Simulation summary

[TPSS] TaNbO5 (Pm) (remark: doubtful): hole mass (harmonic mean over directions) = 2.170 m_e
[r2SCAN meta-GGA] TiO2 (P42/nmc) (remark: without LO-TO splitting): highest zone-center phonon = 671 cm⁻¹; vs measured: TiO2 (rutile, P42/mnm): highest zone-centre phonon 826 cm⁻¹ (single crystal, B2g mode)
[DFT-LDA] MgSnO2 (P4mm): volume = 16.6 Å³ per atom
[DFT (PBEsol)] BeZn3Te4 (P3m1), shear strain of +1.8% between the [1-100] and [0001] directions: energy relative to the unstrained cell = 0.582 meV/atom, shear stress = 0.389 GPa
[DFT (PBE)] W3SeO12 (Pmmm): density = 6.351 g/cm³, mean distance to the nearest neighbour = 1.867 Å, lattice constant a = 3.801 Å, lattice constant b = 5.319 Å, lattice constant c = 10.64 Å, mean distance from the Se site to its 6 nearest neighbours = 1.826 Å
[DFT (PBE)] Na2MnCoAs2 (P-4m2), +1.6% biaxial strain in the (110) plane (remark: doubtful): density of states within about 0.2 eV of the Fermi level = 0.629 states/eV per atom, spin polarisation near the Fermi level = 5.97 %, largest spin moment on one atom = 2.428 μB
[PET-OMat-S (machine-learned potential)] LaOF (R-3m), on the lattice of YOF: lowest optical phonon at the zone centre (negative if imaginary) = 108.7 cm⁻¹
[MACE-MPA-0 (machine-learned potential)] marcasite-type FeP2 (Pnnm), +3% biaxial strain in the (001) plane: lowest optical phonon at the zone centre (negative if imaginary) = 192.8 cm⁻¹
[MACE-MPA-0+D3(BJ) (machine-learned potential)] Hg3S2Se (P3m1): shear modulus (Hill average) = 11.18 GPa, Young's modulus (Hill average) = 31.26 GPa, elastic constant C11 = 71.44 GPa, elastic constant C12 = 42.06 GPa, elastic constant C13 = 38.34 GPa, elastic constant C33 = 81.06 GPa
[DFT-LDA] ScN (Fm-3m), on the lattice of InN: bulk modulus = 130 GPa; vs measured: ScN (Fm-3m): bulk modulus 221 GPa (powder, synchrotron XRD in a diamond anvil cell to 53.9 GPa)
[DFT (PBEsol)] Sn3GeSi2N8 (Imm2), under biaxial strain of -2.4% in the (010) plane: electron effective mass = 0.21 electron masses
[PET-MAD-S 1.6+D3(BJ) (machine-learned potential)] In3GaSe4 (P3m1): bulk modulus = 30 GPa
[DFT (PBE)] AlSc2N3 (Immm), +1% [001] uniaxial strain: longest distance from Sc to its first shell of neighbours = 2.272 Å, mean transverse strain = -0.199 %
[r2SCAN meta-GGA] Nb5Te4 (I4/m): density = 8.109 g/cm³, mean distance to the nearest neighbour = 2.812 Å, lattice constant a = 10.36 Å, lattice constant c = 3.722 Å, mean distance from the Nb site to its first shell of neighbours = 2.892 Å; vs measured: a = 10.231, c = 3.719 Å (Ti5Te4 type)
[DFT-LDA] In3Al3N4As2 (P3m1) (remark: doubtful: it includes the strain energy of another functional's geometry): formation energy = -0.38 eV per atom
[DFT (PBE)] cubic LaFeO3, under 2 GPa: magnetic moment = 0.58 μB per atom; vs measured: LaFeO3 (orthorhombic perovskite, Pnma) at ambient pressure: saturation moment per atom 0.0088 μB (single crystal, in a saturating field, weak ferromagnetic moment of canted antiferromagnet, bulk)
[DFT (PBE)] Ru3Rh (Pm-3m), +3% biaxial strain in the (110) plane: density of states within about 0.2 eV of the Fermi level = 1.117 states/eV per atom, mean Fermi velocity = 5.496 10⁵ m/s, energy relative to the unstrained cell = 47.34 meV/atom, mean in-plane stress, positive in tension = 16.93 GPa
[MACE-MPA-0 (machine-learned potential)] K2SnI6 (P4/mnc): volume = 44.6 Å³ per atom
[DFT (PBE)] rock-salt CsI, under biaxial strain of +1.5% in the (001) plane: electron effective mass = 0.35 electron masses; vs measured: unstrained CsI (CsCl type, Pm-3m): electron mass 0.42 m_e (band mass, not polaron mass)
[DFT-LDA] Ti2SiGe (Pmmm), -3% [001] uniaxial strain: volume = 14.3 Å³ per atom
[DFT (PBE)] SnGe3Se4, two-dimensional structure, both in-plane lattice constants changed by -0.8%: electron effective mass = 0.19 electron masses
[rev-vdW-DF2] PbCdSSe (P-6m2): volume = 33.1 Å³ per atom
[DFT (PBEsol)] Ga6P4SbAs (Cm): hole mass (harmonic mean over directions) = 0.146 m_e, shear modulus (Hill average) = 46.65 GPa, Young's modulus (Hill average) = 116.0 GPa, Poisson's ratio (Hill average) = 0.243, Vickers hardness (empirical estimate) = 7.045 GPa
[r2SCAN meta-GGA] MgZnO2 (Pmc21), +1% [100] uniaxial strain: lattice constant a = 3.297 Å, lattice constant b = 5.591 Å, lattice constant c = 5.135 Å, density = 4.269 g/cm³, mean distance to the nearest neighbour = 1.967 Å, shortest distance from Mg to its first shell of neighbours = 1.963 Å